Crystal	Symmetry	Case	Theory	Remark	Result	lab value
wolframite InTaO4	-	r2SCAN-optimized structure	B3LYP	-	calculated band-gap energy 5.60 eV	-
B2 ScRu	Pm-3m, cubic	-	r2SCAN+D4	-	formation energy from the elements -0.57 eV per atom	formation enthalpy = -89 kJ/mol (powder, direct synthesis calorimetry)
2H-WSe2	-	-	r2SCAN-L	-	cell volume per atom 21.9 A^3/atom	volume = 20.15 Å³/atom (diffraction)
triclinic CuWO4	P-1, triclinic	-	r2SCAN+rVV10	in its own antiferromagnetic order	net magnetization 0.00 μB/atom	-
Bi3(TeO6)(BO3)	P63, hexagonal	-	HSEsol	-	length of lattice vector a 8.720 angstrom; c-axis length 5.826 angstrom	a = 8.751, c = 5.898 Å (293 K, diffraction)
K2Mn(SO4)2·2H2O	P-1, triclinic	-	rVV10	-	cell volume per atom 11.8 A^3/atom	volume = 11.94 Å³/atom (diffraction)
α-KNO3	Pnma, orthorhombic	-	PBE0	-	length of lattice vector a 6.565 angstrom; unit-cell edge length b 5.443 angstrom; c-axis length 9.215 angstrom	a = 6.431, b = 5.414, c = 9.166 Å (298 K, diffraction, on the paper's own axes)
pyrite-type NiS2	Pa-3, cubic	-	LAK	in its own antiferromagnetic order	net magnetization 0.00 μB/atom	-
MgFe2O4	Imma	-	r2SCAN+D3	D3 may have made this false; without LO-TO splitting	highest optical phonon frequency at Γ 687 1/cm	-
portlandite Ca(OH)2	-	-	optB88-vdW	-	K_0 39 GPa	bulk modulus = 33 GPa
perovskite YTiO3	Pnma, orthorhombic	-	r2SCAN0	-	calculated band-gap energy 3.38 eV	band gap = 1.0 eV (orthorhombic perovskite, Mott gap)
alpha-GeSe	-	after r2SCAN+rVV10 structural relaxation	r2SCAN0	-	calculated band-gap energy 2.15 eV	band gap = 1.2 eV (optical)
perovskite KMgF3	-	-	optB88-vdW	-	K_0 73 GPa	bulk modulus = 75.6 GPa (perovskite, single crystal, 298 K, adiabatic, ultrasonic pulse)
NaBrO3	P213, cubic	-	B3LYP	-	high-frequency dielectric constant ε_∞ 2.50	-
iron vanadium oxide (FeV2O4)	Fd-3m, cubic	-	BEEF-vdW	-	length of lattice vector a 8.469 angstrom	a = 8.46 Å (spinel, X-ray diffraction)
mercury indium selenide (HgIn2Se4)	I-4, tetragonal	after r2SCAN+rVV10 structural relaxation	QSGW with the vertex	-	calculated E_g^dir 1.79 eV	band gap = 1.45 eV
beta-KBH4	-	-	r2SCAN+rVV10	-	length of lattice vector a 4.633 angstrom; c-axis length 6.495 angstrom	a = 4.7, c = 6.598 Å (10 K, X-ray powder diffraction)
zinc-blende ZnS	F-43m	-	revTPSS	-	shear modulus (isotropic average) 31.4 GPa; Young's modulus of a randomly oriented polycrystal 82.3 GPa; isotropic Poisson ratio ν 0.311; elastic stiffness constant C11 97.5 GPa; elastic stiffness constant C12 60.0 GPa; elastic stiffness constant C13 60.0 GPa	shear modulus = 31.5 GPa (sphalerite, 298 K), Young's modulus = 74.5 GPa (Cleartran grade), Poisson's ratio = 0.29 (sphalerite, CVD material), C11 = 98.1 GPa (zinc blende), C12 = 65.3 GPa (single crystal, 300 K)
Cd2Re2O7	Fd-3m	-	r2SCAN+D3	-	spin magnetic moment μ_S on the rhenium atom 0.90 Bohr magnetons	-
orthorhombic CsPbBr3	Pnma	-	vdW-DF3-opt2	it relaxed far from the starting structure	K_0 18 GPa	bulk modulus = 17.5 GPa (orthorhombic perovskite, 300 K, high-pressure synchrotron powder XRD)
α-CsCl	-	-	AM05	without LO-TO splitting	highest optical phonon frequency at Γ 75 1/cm	CsCl (Pm-3m): highest zone-centre phonon = 101 cm⁻¹ (film, far-infrared transmission)
zincblende InAs	F-43m, cubic	-	PET-OMat (a learned potential that was trained on PBE), at its own relaxed structure and not DFT's	-	formation energy from the elements -0.23 eV per atom	formation enthalpy = -59.99 kJ/mol, or -0.3109 eV/atom (298 K, tin solution calorimetry)
NaCl-type NaBr	-	-	PET-OMat (a learned potential that was trained on PBE), at its own relaxed structure and not DFT's	-	cell volume per atom 27.4 A^3/atom	volume = 26.65 Å³/atom (305 K, diffraction)
cubic Cs2KMnF6	-	-	PBE+U	-	K_0 31 GPa	-
delta-NbNi3	-	-	GGA-PBEsol	-	formation energy from the elements -0.33 eV per atom	formation enthalpy = -127.2 kJ/mol (powder, calorimetry)
Cr5Si3	I4/mcm	-	rev-vdW-DF2	-	spin magnetic moment μ_S on the chromium atom 0.00 Bohr magnetons; spin magnetic moment μ_S on the silicon atom 0.00 Bohr magnetons	-
Ag5IO6	R-3c, rhombohedral	-	SCAN	-	calculated band-gap energy 0.28 eV	band gap = 1.4 eV (optical)
manganese molybdenum oxide (Mn2Mo3O8)	P63mc, hexagonal	-	HSE06+D3	D3 may have made this false	spin magnetic moment μ_S on the manganese atom 4.16 Bohr magnetons; spin magnetic moment μ_S on the molybdenum atom 0.00 Bohr magnetons	ordered moment = 4.3 μB (for Mn, 4.2 K, neutron powder diffraction)
SiI4	Pa-3, cubic	-	BLYP	it relaxed far from the starting structure	length of lattice vector a 22.099 angstrom	a = 12.01 Å (cubic)
rubidium iron molybdenum oxide (RbFeMo2O8)	P-3m1, trigonal	-	revPBE+D3	D3 may have made this false; without LO-TO splitting	highest optical phonon frequency at Γ 931 1/cm	-
Rb4Ge(P2S6)2	C2/c, monoclinic	-	r2SCANh	-	formation energy from the elements -0.82 eV per atom	-
Ag8SnSe6	Pmn21	-	rev-vdW-DF2	it relaxed far from the starting structure	cell volume per atom 23.0 A^3/atom	volume = 22.80 Å³/atom (diffraction)